Within DFT (r2SCAN), a manganese atom occupying a titanium lattice site in Ti2Nb2C3N in R-3m (1/8 substitution) is found to have a density of states within about 0.4 eV of the Fermi level of 0.325 states/eV per atom. An iridium atom occupying a nickel lattice site in barium nickelate in P63mc (1/6 substitution) was studied in GAM, where its net spin moment of the cell equals 1 μB and its largest spin moment on one atom equals 0.677 μB. Zr3Pt2NiAl3 in P-62m was studied in DFT (LDA) (remark: doubtful: it includes the strain energy of another functional's geometry), where its formation energy equals -0.93 eV/atom. An arsenic atom occupying a selenium lattice site (site 2 of 3) in Zn6SSe5 in Pmm2 (1/10 substitution) was studied in r²SCAN+SOC (remark: doubtful: it includes the strain energy of another functional's geometry), where its substitution energy equals 2.16 eV. Within r²SCAN+rVV10, a silver atom occupying a palladium lattice site (next to 2 Mg, 4 Mn and 6 Pd) in MgMn2Pd5 in C2/m (1/20 substitution) is found to have a density of states within about 0.4 eV of the Fermi level of 0.326 states/eV per atom, a net spin moment of the cell of 0.067 μB and a largest spin moment on one atom of 4.206 μB. A hafnium atom occupying a ruthenium lattice site (site 1 of 2) in 9R-barium ruthenate (1/6 substitution) was studied in r²SCAN+SOC, where its density of states within about 0.4 eV of the Fermi level equals 0.549 states/eV per atom. CsRbMn2Br6 in P-6m2 was studied in SevenNet-l3i5 (machine-learned potential) (remark: not the ground state), where its highest zone-centre vibration of the computed cell equals 181.0 cm⁻¹ and its energy of mixing from CsMnBr3 and RbMnBr3 in the P63/mmc structure equals 0.775 meV/atom. Within HSE06@PBE, a (100) slab of Zn3SSeTe in Imm2 (thickness t = 8.1 Å) is found to have an ionization potential of 5.86 eV. Within HISS, a (110) film of Ti4AlSb (around 10 Å in thickness, indices relative to the ordered structure's axes) is found to have a work function of 2.84 eV. ScInS3 in P21/m was studied in vdW-DF2 (remark: doubtful: it includes the strain energy of another functional's geometry), where its formation energy equals -1.32 eV/atom. A (11-20) slab of Mg2Cd3S5 in R-3m (thickness t = 3.8 Å) was studied in r²SCAN+D4, where its electron affinity equals 3.95 eV. A (10-10) slab of TaIrRh in P63/mmc (thickness t = 15.2 Å) was studied in DFT (PBEsol), where its density of states within about 0.2 eV of the Fermi level equals 0.689 states/eV per atom. Ga3AlN2P2 in Cm was studied in TM, where its density of states within about 0.4 eV of the Fermi level equals 0.072 states/eV per atom. Within DFT (PBEsol), the (10-10) surface of MgScAu2 in P63/mmc (11.8 Å film) is found to have a density of states within about 0.2 eV of the Fermi level of 0.681 states/eV per atom. Within r²SCAN+rVV10+SOC, a neutral Si vacancy (next to 3 Hf and 6 Pd) in HfPdSi in P31m (27-atom cell) (remark: doubtful: the average over energy may be far from the value at the Fermi level itself, and can even change the other way) is found to have a density of states within about 0.4 eV of the Fermi level of 0.368 states/eV per atom. A (110) film of BaGa2Al4 (about 9 Å thick, orientation given in the ordered crystal's axes, with silicon in place of the outermost gallium) was studied in DFT (PBEsol), where its work function equals 3.94 eV. A (10-10) slab of ZrRh3Zn2 in P-3m1 (thickness t = 11.3 Å) was studied in hybrid DFT (HSE06), where its calculated band gap equals 0.00 eV. A nickel atom occupying a cobalt lattice site (next to 12 Co) in Ru2RhCo5 in P3m1 (with 5% nickel) was studied in DFT (PBEsol) (remark: doubtful), where its lattice constant a equals 2.589 Å, its lattice constant c equals 16.12 Å, its mean distance from the doped site to its 12 nearest neighbours equals 2.513 Å and its change in volume per atom equals 0.073 %. Within DFT (r2SCAN), BaNiZnAs2 in I-4m2 is found to have a volume of 21.2 Å³/atom. Within DFT (r2SCAN), a palladium atom occupying a rhodium lattice site (site 4 of 4) in Ru2Rh in P3m1 (with 25% palladium) is found to have a density of states within about 0.4 eV of the Fermi level of 0.987 states/eV per atom. Within HSE12s, a (100) slab of Ta3NbV in C2/m (thickness t = 13.2 Å) is found to have a work function of 3.63 eV. A bismuth atom occupying a tellurium lattice site (next to 3 Ga) in a sheet of In2Ga4Te3S3 (1/9 substitution) was studied in hybrid DFT (HSE06), where its calculated widest gap near the Fermi level equals 1.423 eV and its calculated gap between filled and empty levels equals 0.000 eV. Neutral tellurium on the sulfur site (next to 2 Cd and 2 Hg) in CdHgSTe in Pm (24-atom supercell, referenced to the pure elements) was studied in hybrid DFT (HSE06) (remark: doubtful: it includes the strain energy of another functional's geometry), where its formation energy equals 0.22 eV. When CuH (P63mc) is measured, the volume is 8.36 Å³/atom (diffraction). wurtzite copper hydride was studied in PET-OMAD-S (machine-learned potential), where its volume equals 7.7 Å³/atom.